* Bi12In19ReO48 (space group C2, no. 5): r²SCANh (remark: with spin-orbit coupling) energy above competing phases 153 meV/atom
* Cu2MgTiO4 (space group C2/m): r2SCAN density 4.83 g/cm³, energy above competing phases 26 meV/atom, cohesive energy 5.39 eV/atom
* Ni2Sn5 (space group I4/mmm, no. 139): r2SCAN bulk modulus 82 GPa
* RhPdP (space group Pnma, no. 62): r2SCAN magnetic moment 0.00 μB/atom
* WMoO6 (space group P21, no. 4): r2SCAN bulk modulus 36 GPa
* CsZnScSeS2 (space group Cmc21, no. 36): HSE06 computed band gap 2.98 eV
* Er2Pt9Ga3 (space group Cmcm), (101) surface: r2SCAN surface energy 1.61 J/m2
* HfMnRh2(1 1 0) (space group Fm-3m, no. 225): r2SCAN surface energy 2.05 J/m2
* VO2(OH)·H2O (space group Pc, no. 7): r²SCAN+D4 shear modulus 41 GPa, Young's modulus 93 GPa
* Zn2TaN3 (space group Cmc21, no. 36): HSE06 computed least direct gap 3.67 eV, computed band gap with spin-orbit coupling 3.58 eV, density 7.71 g/cm³, energy above competing phases -66 meV/atom [experiment: Zn2TaN3 (alloy, P63mc): band gap = 2.4 eV (film, UV-Vis absorption)]
* Zr3Pb2C2(0001) (space group R-3m, no. 166): r2SCAN adsorption energy of whole H2O in r2SCAN -0.10 eV
* CdIr2S4 (space group Fd-3m, no. 227): r2SCAN formation energy -0.61 eV/atom